{"compound": "PdSrSb₂O₆", "space_group": "R3", "method": "DFT (PBEsol)", "length of lattice vector a [Å]": 5.926, "unit-cell edge length c [Å]": 14.28, "crystallographic density Dx [g cm⁻³]": 6.119, "mean nearest-neighbour (NN) spacing [Å]": 2.087}
{"compound": "zircon lutetium orthovanadate", "system": "uniaxial strain ∥ [110]: -0.5%", "measured": "LuVO4 (zircon-type, I41/amd): density 6.266 g/cm³ (single crystal, 296 K, X-ray density, single-crystal X-ray diffraction); unstrained LuVO4 (zircon, I41/amd): a = 7.026, c = 6.231 Å", "method": "r2SCAN meta-GGA", "length of lattice vector a [Å]": 7.029, "unit-cell edge length c [Å]": 6.233, "crystallographic density Dx [g cm⁻³]": 6.254, "mean nearest-neighbour (NN) spacing [Å]": 1.800, "d_min(V–first shell) [Å]": 1.710, "longest V–neighbour distance in the first coordination sphere [Å]": 1.710}
{"compound": "S", "space_group": "I4/mmm", "system": "at 1 GPa", "measured": "S (S8 molecular solid, Fddd) at ambient pressure: density 2.07 g/cm³ (298 K)", "method": "r2SCAN+D3(BJ)", "length of lattice vector a [Å]": 3.022, "unit-cell edge length c [Å]": 9.314, "crystallographic density Dx [g cm⁻³]": 2.503, "mean nearest-neighbour (NN) spacing [Å]": 1.877, "d_min(S–first shell) [Å]": 1.877, "longest S–neighbour distance in the first coordination sphere [Å]": 1.877}
{"compound": "MoCs₂Br₅I", "space_group": "I4mm", "system": "ε_biax = -2.25% in the (001) plane", "method": "DFT (PBEsol)", "length of lattice vector a [Å]": 7.502, "unit-cell edge length c [Å]": 10.82, "crystallographic density Dx [g cm⁻³]": 4.844, "mean nearest-neighbour (NN) spacing [Å]": 2.825, "d_min(Cs–first shell) [Å]": 3.751, "longest Cs–neighbour distance in the first coordination sphere [Å]": 3.798}
{"compound": "ordered GeSe₀.₅Te₀.₅", "space_group": "Pmn2₁", "method": "r2SCAN+rVV10", "length of lattice vector a [Å]": 3.971, "unit cell dimension b [Å]": 11.31, "unit-cell edge length c [Å]": 4.638, "crystallographic density Dx [g cm⁻³]": 5.609, "mean nearest-neighbour (NN) spacing [Å]": 2.640}
{"compound": "MoWCoNi2Si4", "space_group": "C2", "system": "at 12 GPa", "method": "r2SCAN meta-GGA", "length of lattice vector a [Å]": 6.570, "unit cell dimension b [Å]": 11.95, "unit-cell edge length c [Å]": 6.574, "crystallographic density Dx [g cm⁻³]": 7.974, "mean nearest-neighbour (NN) spacing [Å]": 2.287, "d_min(Co–first shell) [Å]": 2.238}
{"compound": "MoPbF₆", "space_group": "P312", "method": "HSE06 hybrid DFT", "length of lattice vector a [Å]": 5.498, "unit-cell edge length c [Å]": 5.392, "crystallographic density Dx [g cm⁻³]": 4.907, "mean nearest-neighbour (NN) spacing [Å]": 2.023, "d_min(F–first shell) [Å]": 1.958, "longest F–neighbour distance in the first coordination sphere [Å]": 1.958}
{"compound": "Zn₂Au₂Ba₃P₄", "space_group": "P3̄m1", "system": "ε_biax = -3% in the (0001) plane", "method": "r2SCAN meta-GGA", "length of lattice vector a [Å]": 4.190, "unit-cell edge length c [Å]": 17.00, "crystallographic density Dx [g cm⁻³]": 6.817, "mean nearest-neighbour (NN) spacing [Å]": 2.680, "d_min(Ba–first shell) [Å]": 3.216, "longest Ba–neighbour distance in the first coordination sphere [Å]": 3.675}
{"compound": "tantalum monoxide", "space_group": "I4̄m2", "method": "r2SCAN meta-GGA", "remark": "doubtful", "length of lattice vector a [Å]": 2.799, "unit-cell edge length c [Å]": 6.441}
{"compound": "Cu₂B₂S₃Se", "space_group": "Pc", "system": "uniaxial strain ∥ [100]: -3%", "method": "r2SCAN meta-GGA", "length of lattice vector a [Å]": 5.612, "unit cell dimension b [Å]": 7.247, "unit-cell edge length c [Å]": 5.850, "crystallographic density Dx [g cm⁻³]": 4.631, "mean nearest-neighbour (NN) spacing [Å]": 2.023, "d_min(S–first shell) [Å]": 1.912}
{"compound": "Y₄GeBiSe₂", "space_group": "Imma", "system": "ε_biax = -1% in the (001) plane", "method": "r2SCAN meta-GGA", "length of lattice vector a [Å]": 8.325, "unit cell dimension b [Å]": 8.357, "unit-cell edge length c [Å]": 11.96, "crystallographic density Dx [g cm⁻³]": 6.346, "mean nearest-neighbour (NN) spacing [Å]": 2.918, "d_min(Y–first shell) [Å]": 2.885}
{"compound": "MnTe", "space_group": "I-4m2", "measured": "MnTe (hexagonal, P63/mmc): density 6 g/cm³ (298 K)", "method": "r2SCAN meta-GGA", "length of lattice vector a [Å]": 4.488, "unit-cell edge length c [Å]": 6.242, "crystallographic density Dx [g cm⁻³]": 4.822, "mean nearest-neighbour (NN) spacing [Å]": 2.733}
{"compound": "Ca2Ni2O5", "space_group": "P4/mmm", "system": "+2.4% biaxial strain in the (110) plane", "method": "r2SCAN meta-GGA", "length of lattice vector a [Å]": 3.689, "unit-cell edge length c [Å]": 7.554, "crystallographic density Dx [g cm⁻³]": 4.486, "mean nearest-neighbour (NN) spacing [Å]": 2.011, "d_min(Ni–first shell) [Å]": 1.868, "longest Ni–neighbour distance in the first coordination sphere [Å]": 1.897}
{"compound": "WMoRb₂Cl₁₂", "space_group": "R3̄m", "method": "r2SCAN meta-GGA", "length of lattice vector a [Å]": 9.502, "unit-cell edge length c [Å]": 17.28, "crystallographic density Dx [g cm⁻³]": 3.231, "mean nearest-neighbour (NN) spacing [Å]": 2.471, "d_min(Cl–first shell) [Å]": 2.313, "longest Cl–neighbour distance in the first coordination sphere [Å]": 2.356}
{"compound": "Sc₂MgO", "space_group": "R3̄m", "method": "r2SCAN meta-GGA", "length of lattice vector a [Å]": 3.229, "unit-cell edge length c [Å]": 22.92, "crystallographic density Dx [g cm⁻³]": 3.135, "mean nearest-neighbour (NN) spacing [Å]": 2.468}
{"compound": "NiPtFe₃Cr", "space_group": "Pmm2", "system": "under 2.5 GPa pressure", "method": "DFT (PBEsol)", "remark": "doubtful", "length of lattice vector a [Å]": 2.570, "unit cell dimension b [Å]": 3.525, "unit-cell edge length c [Å]": 7.673, "crystallographic density Dx [g cm⁻³]": 11.31, "mean nearest-neighbour (NN) spacing [Å]": 2.454, "average distance from the Cr site to its 12 nearest neighbors [Å]": 2.510}
{"compound": "InZr₆Hf", "space_group": "Amm2", "system": "uniaxial strain ∥ [001]: -1.6%", "method": "r2SCAN meta-GGA", "length of lattice vector a [Å]": 9.026, "unit cell dimension b [Å]": 6.402, "unit-cell edge length c [Å]": 18.89, "crystallographic density Dx [g cm⁻³]": 7.674, "mean nearest-neighbour (NN) spacing [Å]": 3.122, "d_min(Zr–first shell) [Å]": 3.064}
{"compound": "OI-hafnium oxide", "measured": "a = 5.06, b = 10.017, c = 5.228 Å (diffraction, on the paper's own axes); HfO2 (tetragonal, P42/nmc): density 10 g/cm³", "method": "r2SCAN meta-GGA", "length of lattice vector a [Å]": 5.040, "unit cell dimension b [Å]": 9.969, "unit-cell edge length c [Å]": 5.206, "crystallographic density Dx [g cm⁻³]": 10.69, "mean nearest-neighbour (NN) spacing [Å]": 2.069, "d_min(Hf–first shell) [Å]": 2.035}
{"compound": "lanthanum fluoride selenide", "space_group": "P6₃/mmc", "measured": "a = 4.217, c = 8.188 Å", "method": "DFT (PBEsol)", "length of lattice vector a [Å]": 4.176, "unit-cell edge length c [Å]": 8.123, "crystallographic density Dx [g cm⁻³]": 6.412, "mean nearest-neighbour (NN) spacing [Å]": 2.658, "d_min(La–first shell) [Å]": 2.411, "longest La–neighbour distance in the first coordination sphere [Å]": 2.411}
{"compound": "C₂₂H₁₄N₂", "space_group": "P2₁/c", "system": "under 3 GPa pressure", "method": "r2SCAN+D3(BJ)", "length of lattice vector a [Å]": 8.854, "unit cell dimension b [Å]": 4.997, "unit-cell edge length c [Å]": 14.56, "crystallographic density Dx [g cm⁻³]": 1.678, "mean nearest-neighbour (NN) spacing [Å]": 1.154, "d_min(N–first shell) [Å]": 1.010}
{"compound": "AlIn₆As₆P", "space_group": "R3m", "system": "ε_biax = -1% in the (0001) plane", "method": "HSE06 hybrid DFT", "length of lattice vector a [Å]": 4.207, "unit-cell edge length c [Å]": 73.30, "crystallographic density Dx [g cm⁻³]": 5.305, "mean nearest-neighbour (NN) spacing [Å]": 2.562, "d_min(As–first shell) [Å]": 2.536, "longest As–neighbour distance in the first coordination sphere [Å]": 2.647}
{"compound": "TiTa₂Si₂C₅", "space_group": "P3m1", "method": "r2SCAN meta-GGA", "length of lattice vector a [Å]": 3.241, "unit-cell edge length c [Å]": 13.63, "crystallographic density Dx [g cm⁻³]": 7.042, "mean nearest-neighbour (NN) spacing [Å]": 1.977, "d_min(Ta–first shell) [Å]": 2.035, "longest Ta–neighbour distance in the first coordination sphere [Å]": 2.090}
{"compound": "GeHF₃", "space_group": "P6₃", "system": "under 8 GPa pressure", "method": "HSE06+D3", "length of lattice vector a [Å]": 5.388, "unit-cell edge length c [Å]": 4.194, "crystallographic density Dx [g cm⁻³]": 4.114, "mean nearest-neighbour (NN) spacing [Å]": 1.618, "mean first-shell distance at the Ge site [Å]": 1.459}
{"compound": "SnPt₅Sb", "space_group": "P4/mmm", "system": "under 3 GPa pressure", "method": "r2SCAN meta-GGA", "length of lattice vector a [Å]": 3.989, "unit-cell edge length c [Å]": 7.643, "crystallographic density Dx [g cm⁻³]": 16.60, "mean nearest-neighbour (NN) spacing [Å]": 2.721, "d_min(Sn–first shell) [Å]": 2.821, "longest Sn–neighbour distance in the first coordination sphere [Å]": 2.846}